HSE06+D3(BJ) predicts that S6 Sn2 V1 in R-3 has an average volume per atom of 20.1 Å^3/atom. r²SCAN-L gives zinc-blende indium monoantimonide in F-43m an average volume per atom of 35.4 Å^3/atom. When it is measured, the volume is 33.85 Å³/atom (diffraction). PET-OMat-S (machine-learned potential) gives ZrTi2AgIn2 in I4/mmm an average volume per atom of 19.6 Å^3/atom. GGA-PBEsol gives C1 Si3 in P-4m2 (+1.6% biaxial strain in the (001) plane) an average volume per atom of 14.8 Å^3/atom. N12 gives In1 Lu1 Se2 in R3m an average volume per atom of 26.8 Å^3/atom. r²SCAN predicts that La2 Pt1 Te1 in R-3m has an average volume per atom of 31.3 Å^3/atom. HSE gives Hg2Zn4S3Se3 in P3m1 (+2% uniaxial strain along [0001]) an average volume per atom of 23.7 Å^3/atom. GGA-PBEsol predicts that Ag3 Au1 La2 in Pmm2 has an average volume per atom of 23.4 Å^3/atom. r²SCAN predicts that Ga2 P1 Sb1 in P3m1 (+0.5% uniaxial strain along [1-100]) has an average volume per atom of 24.5 Å^3/atom. r²SCAN predicts that Cu3 Ga2 Ir4 in P-3m1 has an average volume per atom of 13.2 Å^3/atom. PET-OMAD-S (machine-learned potential) predicts that Ca2 Mg1 N1 P1 in P4/mmm has an average volume per atom of 18.3 Å^3/atom. r²SCAN gives B1 In1 N2 in P-4m2 (at 1.5 GPa) an average volume per atom of 10.0 Å^3/atom.